Calculated properties

With r2SCAN, we obtain for Nb₃RhIr₂ [P4/mmm] a compression modulus of 262 GPa.
With r2SCAN, we obtain for Sc2IrZn [Fm-3m] a λ_dip (reflectance) of 530 nm and a reflectance at the dip of 32 %.
Calculations on ThCr₂Ge₂ [I4/mmm] with r2SCAN yield a ⟨V_Bader⟩(Th) of 23.3 Å^3, a ⟨V_Bader⟩(Cr) of 14.0 Å^3 and a ⟨V_Bader⟩(Ge) of 21.8 Å^3.
Calculations on NdIr2Ge2 [P4/nmm] with r2SCAN yield an optical reflectivity R at 450 nm of 42 %, an optical reflectivity R at 550 nm of 50 %, an optical reflectivity R at 633 nm of 52 % and an optical reflectivity R at 650 nm of 52 %.
With r²SCAN+rVV10, we obtain for Tl₂Pb₂US₆ [C2/m] an electric field gradient Vzz at Tl of -5.09 ×10²¹ V/m², a ηQ(Tl) of 0.44, an electric field gradient Vzz at Pb of 2.89 ×10²¹ V/m², a ηQ(Pb) of 0.58, an electric field gradient Vzz at U of 6.97 ×10²¹ V/m² and a ηQ(U) of 0.41.
With r²SCAN+rVV10, we obtain for Lu₂GeI₂ [R3̄m] a Lu 5d orbital occupancy per atom of 2.0, a Lu 4f orbital occupancy per atom of 14, a centre of gravity of the occupied Lu 4f states with respect to the top of the valence band of -5.09 eV, a Ge 4s orbital occupancy per atom of 1.3, a centre of gravity of the occupied Ge 4s states with respect to the top of the valence band of -8.02 eV and a Ge 4p orbital occupancy per atom of 3.4.
With r2SCAN, we obtain for NpNiSi₃ [I4mm] an ε2^inter(0.5 eV) of 42, an ε2^inter(0.75 eV) of 39, an ε2^inter(1 eV) of 33, an ε2^inter(1.25 eV) of 29, an ε2^inter(1.5 eV) of 26 and an ε2^inter(2 eV) of 25.
Calculations on CaAg₂Al₂ [P4/nmm] with r2SCAN yield an ε2^inter(3 eV) of 5.1 and an ε2^inter(5 eV) of 4.6.
Calculations on AuGaTe₃ [P1̄] with r²SCAN+rVV10 yield a compression modulus of 24 GPa.
Calculations on KCd4AsP2 [R-3m] with r²SCAN+rVV10 yield a ⟨V_Bader⟩(K) of 20.8 Å^3, a ⟨V_Bader⟩(Cd) of 22.0 Å^3, a ⟨V_Bader⟩(As) of 28.0 Å^3 and a ⟨V_Bader⟩(P) of 30.3 Å^3.
Calculations on Nb₂Fe₂BiSb [Pm] with r2SCAN yield a Bi 6p orbital occupancy per atom of 3.5, a centre of gravity of the occupied Bi 6p states with respect to the top of the valence band of -3.65 eV, a Sb 5s orbital occupancy per atom of 1.4, a centre of gravity of the occupied Sb 5s states with respect to the top of the valence band of -10.28 eV, a Sb 5p orbital occupancy per atom of 3.5 and a centre of gravity of the occupied Sb 5p states with respect to the top of the valence band of -3.83 eV.
Calculations on YScCu₂Si₂ [P3̄m1] with r2SCAN yield a compression modulus of 105 GPa.
Calculations on the 151Eu Mössbauer spectrum of EuCdB₅O₁₀ [P2₁/c] with r2SCAN yield an isomer shift at Eu nuclei (EuF₃ standard) of 0.1 mm/s.
Calculations on Tm2Te4SO14 [P-1] with r2SCAN yield a Tm 5d orbital occupancy per atom of 1.1, a centre of gravity of the occupied Tm 5d states with respect to the top of the valence band of -3.27 eV, a Te 5s orbital occupancy per atom of 1.4, a centre of gravity of the occupied Te 5s states with respect to the top of the valence band of -7.89 eV, a Te 5p orbital occupancy per atom of 1.9 and a centre of gravity of the occupied Te 5p states with respect to the top of the valence band of -4.11 eV.
With r2SCAN, we obtain for HfMn [Pm3̄m] an electronic density of states at the Fermi level N(EF) of 1.65 per eV per atom.
In the lab, CrCl3 (R-3) shows a highest magnon energy of 8 meV (at 5 K, by inelastic neutron scattering, on a single crystal). In the lab, CrCl3 (phase not stated) shows a Curie temperature of 13 K (monolayer) and a Curie-Weiss temperature of 31 K. With r²SCAN+U+rVV10, we obtain for rhombohedral CrCl₃ a Curie point of 34 K, a magnetic transition temperature (MFA) of 63 K, a Curie–Weiss temperature of 63 K, a width of the magnon spectrum of 20 meV, a spin stiffness D of 19 meV Å² and an Aex of 0.25 pJ/m.
With r2SCAN, we obtain for In2CrZr2S6 [C2/m] a S 3p orbital occupancy per atom of 4.7 and a centre of gravity of the occupied S 3p states with respect to the top of the valence band of -4.03 eV.
Calculations on Ca5MgGa6 [Immm] with r2SCAN yield a rigidity modulus of 27.2 GPa, a Young modulus of 67.6 GPa, a transverse contraction ratio of 0.24, a density of 3.84 g/cc, a B of 43.6 GPa and an elastic anisotropy (universal index) of 1.4.
Calculations on Y₂RhAl₈ [P4/mmm] with r2SCAN yield a Bader partial charge averaged over Y sites of 1.30 e, a Bader partial charge averaged over Rh sites of -4.41 e and a Bader partial charge averaged over Al sites of 0.23 e.
With r²SCAN+rVV10, we obtain for Cs₃Hg₂CdBr₉ [P3̄m1] an optical reflectivity R at 450 nm of 15 %, an optical reflectivity R at 550 nm of 14 %, an optical reflectivity R at 633 nm of 14 % and an optical reflectivity R at 650 nm of 14 %.
With r2SCAN, we obtain for Ni3Al7 [Im-3m] a free-carrier plasma energy without interband screening of 4.18 eV, a lowest plasmon frequency of 17.16 eV, a solar absorptance at zero transmittance of 40 %, a visible light transmission (VLT) through a 10 nm film of 15 % and an average interband dielectric loss factor ε″ over the 800–2500 nm band of 37.
Calculations on Rb3AgSe2 [R-3c] with r²SCAN+rVV10 yield a ratio of bulk to shear moduli (K/G) of 2.99, a longitudinal speed of sound of 2.65 km/s, a transverse speed of sound of 1.27 km/s, a mean acoustic wave velocity of 1.43 km/s, a T_Debye of 126 K and a theoretical minimum κL of 0.25 W/m·K.
With r2SCAN, we obtain for Mg₄AuIn₂ [I4/mmm] a λ_dip (reflectance) of 480 nm and a reflectance at the dip of 73 %.
Calculations on CuCdBr4 [P21/c] with r²SCAN+U+rVV10 yield a calculated energy band gap of 0.98 eV.
With r²SCAN+U, we obtain for BiZnFeO₅ [P2₁/c] a magnitude of CQ(Zn) of 18.3 MHz, a highest zero-field quadrupole resonance frequency of the Zn nuclei of 5.46 MHz, an electric field gradient Vzz at Fe of 5.80 ×10²¹ V/m² and a ηQ(Fe) of 0.15.
With r2SCAN, we obtain for Sr₂AgIn₃Sn₄ [P4̄m2] an electric field gradient Vzz at Sr of -0.81 ×10²¹ V/m², a ηQ(Sr) of 0.71, a magnitude of CQ(Sr) of 6.01 MHz, a highest zero-field quadrupole resonance frequency of the Sr nuclei of 0.959 MHz, an electric field gradient Vzz at Ag of -2.29 ×10²¹ V/m² and a ηQ(Ag) of 0.00.
With r2SCAN, we obtain for MgZrPd₄Zn₂ [P4/mmm] an ε2^inter(0.5 eV) of 52, an ε2^inter(0.75 eV) of 32, an ε2^inter(1 eV) of 20, an ε2^inter(1.25 eV) of 17, an ε2^inter(1.5 eV) of 14 and an ε2^inter(2 eV) of 12.
With r2SCAN, we obtain for Ca₂Rh₂InSn₃ [Cm] a real dielectric function ε1(633 nm) of 0.33 and an imaginary part of the dielectric function at 633 nm of 13.
Calculations on Ba₄PdGa₃ [Pmm2] with r2SCAN yield a ΔHf of -0.49 eV/atom.
Calculations on EuAuIn2 [Cmcm] with r2SCAN (remark: metallic, and in good metals electrons carry most of the heat) yield a ratio of bulk to shear moduli (K/G) of 1.96, a longitudinal speed of sound of 3.24 km/s, a transverse speed of sound of 1.79 km/s, a mean acoustic wave velocity of 1.99 km/s, a T_Debye of 204 K and a theoretical minimum κL of 0.45 W/m·K.
Calculations on Cu₂ZnAsS₄ [I4̄2m] with r2SCAN yield a distance between the nearest copper and sulfur atoms of 2.28 Å, a distance between the nearest zinc and sulfur atoms of 2.34 Å and a distance between the nearest arsenic and sulfur atoms of 2.39 Å.
With r2SCAN, we obtain for LaNiIrGa2 [I-4m2] a Bader partial charge averaged over La sites of 1.56 e, a Bader partial charge averaged over Ni sites of -0.29 e, a Bader partial charge averaged over Ir sites of -1.22 e and a Bader partial charge averaged over Ga sites of -0.02 e.